First-principles data

Measurements on MnSe (NaCl type, Fm-3m) find a band gap of 2.5 eV.
Task: estimate the DFT-HSE06 result for manganese selenide (MnSe) in P-3m1 (remark: not the ground state).
Answer: theoretical band gap 0.0 eV

Q: What does BEEF-vdW give for Pt2NiAgCo8 in P2/m (+2% uniaxial strain along [010])?
A: The density of states within about 0.4 eV of the Fermi level is 1.075 states/eV per atom, the spin polarisation near the Fermi level is -70.11 % and the largest spin moment on one atom is 1.745 μB.

Task: estimate the MS-PBEl result for Ge5Se7 in C2/m (remark: doubtful).
Answer: density of states within about 0.4 eV of the Fermi level 0.265 states/eV per atom

Task: estimate the DFT-r2SCAN result for CoCuTi2 in P4/mmm (remark: doubtful).
Answer: density 6.520 g/cm³, mean distance to the nearest neighbour 2.613 Å, lattice constant a 3.036 Å, lattice constant c 6.030 Å and mean distance from the Cu site to its 12 nearest neighbours 2.771 Å

Q: What does DFT-PBEsol give for niobium monosulfide (NbS) in P63/mmc (wurtzite input cell)?
A: The energy of formation is -0.6 eV per atom.

Task: estimate the SCAN+rVV10 result for FePd2Rh in P4/mmm (↑↑ spin arrangement).
Answer: volume 14 Å³ per atom

Q: What does HSEsol give for Cu2NbRh2W in Imm2?
A: The theoretical band gap is 0.0 eV.

Q: What does EAM (force field) give for PdCoPt4 in Pmmm?
A: The shear modulus (Hill average) is 70.46 GPa, the Young's modulus (Hill average) is 194.9 GPa, the Poisson's ratio (Hill average) is 0.383, the longitudinal speed of sound in a polycrystal is 4.497 km/s, the transverse speed of sound in a polycrystal is 1.957 km/s and the elastic Debye temperature is 271.6 K.

Experimentally, PtAl2 (Fm-3m) has a volume of 17.20 Å³/atom (diffraction).
Task: estimate the DFT-r2SCAN result for fluorite-type PtAl2 in Fm-3m.
Answer: volume 17 Å³ per atom

Task: estimate the LAK result for NbPd in P4/mmm.
Answer: volume 17 Å³ per atom

Q: What does DFT-HSE06 give for Ti2NbRuN4 in P-6m2?
A: The energy of formation is -0.8 eV per atom.

Task: estimate the DFT-PBEsol result for MgIrSn2 in Cmcm.
Answer: energy of formation -0.4 eV per atom

Task: estimate the DFT-r2SCAN result for fluorite-type AuIn2 ((110)-plane biaxial strain: +3%, cell clamped out of plane) (remark: doubtful).
Answer: energy relative to the unstrained cell 16.97 meV/atom

Task: estimate the DFT-r2SCAN result for BeTe2Zn in Pm.
Answer: lattice constant a 6.846 Å, lattice constant b 8.300 Å, lattice constant c 7.184 Å, density 5.363 g/cm³, mean distance to the nearest neighbour 2.498 Å and β of the conventional cell 90.01 °

Q: What does PET-OMat-S (machine-learned potential) give for AlGaIr2Mn2Ti2 in P-4m2?
A: The energy of formation is -0.6 eV per atom.

Q: What does SCAN give for O8P2RbTa in C2/m?
A: The theoretical band gap is 3.9 eV.

Q: What does rSCAN give for F6GeNb in Fm-3m?
A: The theoretical band gap is 0.0 eV.

Q: What does HSEsol give for Cr2Ti in Fd-3m?
A: The density of states within about 0.2 eV of the Fermi level is 0.342 states/eV per atom.

Q: What does PET-OMAD-S (machine-learned potential) give for Ag4Sc5Zn in P4/mmm?
A: The elastic constant C44 is 52.20 GPa, the Poisson's ratio (Hill average) is 0.323, the longitudinal speed of sound in a polycrystal is 4.507 km/s, the transverse speed of sound in a polycrystal is 2.305 km/s and the elastic Debye temperature is 287.9 K.

Q: What does DFT-r2SCAN give for PbCdSn4S6 in P2/m (at 8 GPa)?
A: The theoretical band gap is 0.0 eV.

Task: estimate the DFT (LDA) result for SSe2TeTiW in P3m1.
Answer: density of states within about 0.4 eV of the Fermi level 0.377 states/eV per atom

Q: What does TASK give for C2H7NS in Cc (at 3 GPa)?
A: The hole mass (harmonic mean over directions) is 1.163 m_e.

Task: estimate the DFT-PBEsol result for Cu4InMn in F-43m (UUDD spin arrangement).
Answer: net moment 0.0 μB per atom

In the lab, C20H16Cl4Cu4N4 (P-1) shows a volume of 11.92 Å³/atom (293 K, diffraction).
Q: What does r2SCAN+D3(BJ) give for C20H16Cl4Cu4N4 in P-1?
A: The volume is 11 Å³ per atom.

Q: What does DFT-PBEsol give for langasite-type Ga5La3O14Sn (biaxial ε∥ = -3%, (0001) plane) (remark: doubtful)?
A: The hole mass (harmonic mean over directions) is 3.914 m_e.

Task: estimate the DFT-r2SCAN result for Al3N4Sc in R3m (biaxial ε∥ = -2.25%, (11-20) plane).
Answer: theoretical smallest direct gap 3.655 eV

When CuCrS2 (R3m) is measured, the ordered moment is 2.37 μB (for Cr, by neutron diffraction).
Task: estimate the vdW-DF result for CuCrS2 in P63/mmc.
Answer: hole mass (harmonic mean over directions) 1.370 m_e and largest spin moment on one atom 2.807 μB

Q: What does DFT-r2SCAN give for HfPt2Se5Te in P3m1 (+0.75% biaxial strain in the (0001) plane) (remark: doubtful: the average over energy may be far from the value at the Fermi level itself, and can even change the other way)?
A: The density of states within about 0.2 eV of the Fermi level is 0.099 states/eV per atom.

Task: estimate the DFT-PBEsol result for Hf2TiO5 in Cmc21 (at 8 GPa).
Answer: density of states within about 0.4 eV of the Fermi level 0.390 states/eV per atom, spin polarisation near the Fermi level 12.66 % and largest spin moment on one atom 0.320 μB

Q: What does MACE-MPA-0 (machine-learned potential) give for Ba2Bi2O7 in C2/m?
A: The volume is 23 Å³ per atom.

Task: estimate the DFT-PBEsol result for AsGa6N2P3 in P3m1.
Answer: energy of formation -0.2 eV per atom

Q: What does DFT (LDA) give for AgCo4Ni3 in P3m1 (remark: doubtful: it includes the strain energy of another functional's geometry)?
A: The energy of formation is 0.2 eV per atom.